CoScTe (cobalt scandium telluride) (F-43m) / r2SCAN meta-GGA / rigidity modulus: 74 GPa / Young modulus: 184 GPa
Hg2CdZnS4 (I-42m) / r2SCAN meta-GGA / cell volume per atom: 24.0 Å^3/atom
rock-salt yttrium monophosphide / G0W0@r2SCAN / G0W0 electron lifetime at 2 eV: 10.92 fs / λ_IMFP of electrons at an energy of 2 eV (G0W0): 10.2 nm / λ_IMFP of electrons at an energy of 5 eV (G0W0): 2.5 nm / τ_h at 2 eV (G₀W₀): 9.5 fs / G0W0 hole inelastic mean free path at 2 eV: 2.8 nm
beta-GaO(OH) (Pmn21) / phonons at Γ and the response to a field (r2SCAN+rVV10) / static permittivity entered in the AMSET transport calculation: 11.7 / polar phonon effective energy ħω_eff: 78 meV
Gd(CN2)F (Cmcm) / r2SCAN with the gap of HSE06, with independent particles / k_film(248 nm): 0.21 / film RI at 248 nm: 2.48
Ba2ZnSi2O7 (C2/c) / r2SCAN meta-GGA / calculated smallest valence-to-conduction band separation at the same k-point: 4.91 eV
TiTa (P4/nmm) / DFT (PBEsol) / net spin moment: 0.00 μB/atom
Ga2Ti5N3 (R-3m) / r2SCAN meta-GGA / minimum over directions of the phonon-limited resistivity ρ at 300 K (r2SCAN, with SOC correction if any): 51.96 micro-ohm cm
MgAlON (Pca2_1) / Boltzmann equation in r2SCAN / off-diagonal share of the lattice thermal conductivity at 300 K from r2SCAN Boltzmann transport: 0.56 % / max/min LTC anisotropy at 300 K (DFT-r2SCAN + BTE): 1.33 / smallest principal value of the lattice thermal conductivity tensor at 300 K from the Boltzmann transport equation with r²SCAN: 57.68 W/m-K / mean fractional phonon linewidth at T = 300 K from r²SCAN Boltzmann transport calculations: 0.34 % / r2SCAN direction-averaged lattice thermal conductivity κ_L at 300 K: 68.8 W/m-K
Mg-Zr-Ru compound MgZr5Ru6 (P-3m1) / r2SCAN meta-GGA / cell volume per atom: 16.9 Å^3/atom
corundum-type Mg4Ta2O9 / r2SCAN meta-GGA / r2SCAN phonon thermal conductivity in the a direction at 300 K from Boltzmann transport theory: 7.55 W/m-K / r2SCAN lattice thermal conductivity κ_L in the b direction at 300 K from the phonon Boltzmann equation: 7.55 W/m-K / lattice thermal conductivity along the c axis at 300 K (BTE, r2SCAN): 8.50 W/m-K / phonon mean-free-path at a normalised accumulated thermal conductivity of 0.5 at 300 K (Peierls–Boltzmann equation, r²SCAN): 71.0 nm / direction-averaged phonon thermal conductivity of the isotopically pure crystal at 300 K from the Boltzmann transport equation with r2SCAN: 7.94 W/m-K / relative weight of four-phonon processes in the scattering of heat-conducting phonons at 300 K (r2SCAN Boltzmann transport): 3.4 %
Hf3Al3N (Fd-3m) / Boltzmann equation in r2SCAN / off-diagonal share of the lattice thermal conductivity at 300 K from r2SCAN Boltzmann transport: 3.02 % / mean fractional phonon linewidth at T = 300 K from r²SCAN Boltzmann transport calculations: 0.61 %
ordered SnTe0.8S0.2 (R3m), (11-20) slab / r2SCAN+rVV10 / E_surf: 0.44 J m-2
La3HgO (lanthanum mercury oxide) (Imma) / the Boltzmann equation for a metal (on r2SCAN's electron-phonon coupling, with PBEsol's spin-orbit correction) / electron mean free path at 300 K: 4.2 nm / ρ_ph(300 K): 68.51 micro-ohm cm / ρ(300 K) for 8 nm × 8 nm wire (r2SCAN, SOC-corrected where applicable): 92.1 micro-ohm cm / electron Drude lifetime τ_D at T = 300 K from r2SCAN, with spin–orbit correction if any: 9.8 fs / resistivity along the most resistive direction divided by that along the least resistive (r²SCAN, any spin-orbit correction included): 1.12 / minimum over directions of the phonon-limited resistivity ρ at 300 K (r2SCAN, with SOC correction if any): 65.27 micro-ohm cm
ordered Hf0.8Ti0.2C (I4/m) / the Boltzmann equation for a metal (r2SCAN, scaled by Ziman's formula, with PBEsol's spin-orbit correction) / Ziman resistivity ρ_e-ph at T = 77 K (r²SCAN plus SOC correction, if any): 1.17 micro-ohm cm
Rb2Sb4S7 (P2_1/c) / HSE06 hybrid DFT / calculated smallest valence-to-conduction band separation at the same k-point: 1.94 eV
beta-silver metavanadate (Cm) / r2SCAN+rVV10 with independent particles and HSE06's gap / Abbe number: 8.4 / spread in the absorption edge across light polarizations: 0.18 eV / electronic contribution to the relative permittivity at the independent-particle level: 6.25 / photovoltaic efficiency limit for an absorber thickness of 500 nm: 5.7 % / linear absorption coefficient at a wavelength of 589 nm: 0.00 per μm
SmZnPO (R-3m) / DD-r2SCANH (remark: 4f levels left out) / calculated bandgap: 2.19 eV
Y2HgO4 (yttrium mercury oxide) (C2/m) / r2SCANh / ε_s: 12.8
gamma-titanium aluminide / r2SCAN meta-GGA / heat of formation: -0.44 eV atom⁻¹ [measured: formation enthalpy -72.7 kJ/mol]
CaNdAlO4 (calcium neodymium aluminum oxide) (I4mm) / r2SCAN+U / heat of formation: -3.55 eV atom⁻¹
La4N3F (Cmmm) / r2SCAN meta-GGA / bulk modulus B_0: 117 GPa
Bi2FeS4 (bismuth iron sulfide) (Pnma) / HSE06, on the structure from r2SCAN, of the electrons alone, at long wavelengths / n_max − n_min: 0.534 / real part of the refractive index: 3.218
CuGeAsS (R3m) / r2SCAN meta-GGA (remark: without scattering by electrons) / r2SCAN phonon thermal conductivity in the a direction at 300 K from Boltzmann transport theory: 15.42 W/m-K / r2SCAN lattice thermal conductivity κ_L in the b direction at 300 K from the phonon Boltzmann equation: 15.42 W/m-K / lattice thermal conductivity along the c axis at 300 K (BTE, r2SCAN): 12.99 W/m-K / direction-averaged phonon thermal conductivity of the isotopically pure crystal at 300 K from the Boltzmann transport equation with r2SCAN: 14.85 W/m-K / κ_L along the highest-κ direction at 300 K (r2SCAN, BTE): 15.42 W/m-K